Simulation summary

Task: estimate the DFT-LDA result for Ti3PbB in Pm-3m, no. 221.
Answer: lowest optical phonon at the zone centre (negative if imaginary) 138.0 cm⁻¹

Task: estimate the GGA-PBEsol result for lithium thioindate (LiInS2) in R-3m, no. 166.
Answer: static dielectric constant 22.5

Task: estimate the GGA-PBEsol result for perovskite potassium zinc fluoride (at 15 GPa).
Answer: volume 11.6 Å³/atom
Experimentally, KZnF3 (Pm-3m) at ambient pressure has a volume of 13.29 Å³/atom (diffraction).

Q: What does PBEsol+DMFT give for NbB4 in C2/m, no. 12?
A: The calculated band gap is 0.00 eV.

Q: What does MACE-MPA-0 (machine-learned potential) give for Fe3Pd2 in I4/mmm, no. 139?
A: The volume is 13.7 Å³/atom.

Q: What does HSE06+D3(BJ) give for GaSnSe3 in P-31m, no. 162?
A: The calculated smallest direct gap is 1.068 eV.

Q: What does MACE-MPA-0 (machine-learned potential) give for V4Cr in R-3m, no. 166?
A: The lowest optical phonon at the zone centre (negative if imaginary) is 213.3 cm⁻¹.

Q: What does GGA-PBEsol give for CaY2SnO6 in R3, no. 146?
A: The formation energy is -2.95 eV/atom.

Q: What does r²SCAN give for In3Al4P7 in R3m, no. 160 (+1.2% strain applied along the [1-100] axis)?
A: The volume is 22.8 Å³/atom.

Q: What does DFT-LDA give for Ta2TiCo9 in P-3m1 (-3% biaxial strain in the (0001) plane)?
A: The density of states within about 0.4 eV of the Fermi level is 1.184 states/eV per atom.

Q: What does GGA-PBEsol give for Nb2RuN in P-6m2, no. 187?
A: The lowest optical phonon at the zone centre (negative if imaginary) is -83.94 cm⁻¹.

Q: What does HSE give for Rb2PdF5 in P4/mmm, no. 123?
A: The bulk modulus is 22 GPa.

Task: estimate the r²SCAN result for InGa4P3As2 in R3m, no. 160 (+1% strain applied along the [11-20] axis).
Answer: energy relative to the unstrained cell 0.836 meV/atom and uniaxial stress, positive in tension 1.193 GPa

Q: What does SevenNet-0 (machine-learned potential) give for PdPtNi2 in P4/mmm (on the lattice of FePtNi2)?
A: The lowest optical phonon at the zone centre (negative if imaginary) is 89.30 cm⁻¹.

Task: estimate the r²SCAN result for SrAuZn2Ge in I4mm, no. 107 (in the CaAuZn2Ge lattice).
Answer: resistivity times mean free path, ρλ (along c) 12.51 10⁻¹⁶ Ω m²

Q: What does MACE-MPA-0 (machine-learned potential) give for La3YRh4 in Cm, no. 8?
A: The shear modulus (Hill average) is 20.97 GPa, the Young's modulus (Hill average) is 57.86 GPa, the highest zone-centre vibration of the computed cell is 138.0 cm⁻¹, the energy of mixing from LaRh and YRh in the Cmcm structure is 3.924 meV/atom, the Poisson's ratio (Hill average) is 0.380 and the longitudinal speed of sound in a polycrystal is 3.646 km/s.